Computed values

compound & space group & expt. & theory & remark & result \\
\hline
CoAgAl$_2$ & #123 & - & LDA & doubtful & avg. Fermi velocity v$_F$ 4.640 10⁵ m/s \\
FeMn & Pm-3m & - & LDA & - & avg. Fermi velocity v$_F$ 2.892 10⁵ m/s; spin polarisation of the electronic states near the Fermi level 52.87 %; max. atomic spin moment m$_s$ 1.521 Bohr magnetons \\
PbSn & #51 & - & PBE & doubtful & avg. Fermi velocity v$_F$ 6.075 10⁵ m/s \\
full-Heusler TiCo$_2$Sn & - & ordered moment 1.03 μB (for Co, Moment per Co) & LDA & - & avg. Fermi velocity v$_F$ 3.021 10⁵ m/s; max. atomic spin moment m$_s$ 1.070 Bohr magnetons \\
CsK$_3$ & #123 & - & LDA & doubtful & avg. Fermi velocity v$_F$ 4.138 10⁵ m/s \\
auricupride (AuCu$_3$) & - & - & PBE & doubtful & avg. Fermi velocity v$_F$ 8.294 10⁵ m/s \\
SnGe & #194 & - & PBE & - & avg. Fermi velocity v$_F$ 9.268 10⁵ m/s \\
InGaSb$_2$ & #8 & - & PBEsol & doubtful & avg. Fermi velocity v$_F$ 8.873 10⁵ m/s \\
PtCoO$_2$ & #166 & - & PBEsol & - & avg. Fermi velocity v$_F$ 6.635 10⁵ m/s \\
L12 Pd$_3$Fe & - & - & r2SCAN & doubtful & avg. Fermi velocity v$_F$ 3.668 10⁵ m/s \\
Ni3Si & Pm-3m & - & PBEsol & - & avg. Fermi velocity v$_F$ 1.638 10⁵ m/s \\
L12 Ni$_3$Fe & - & - & r2SCAN & doubtful & avg. Fermi velocity v$_F$ 3.791 10⁵ m/s \\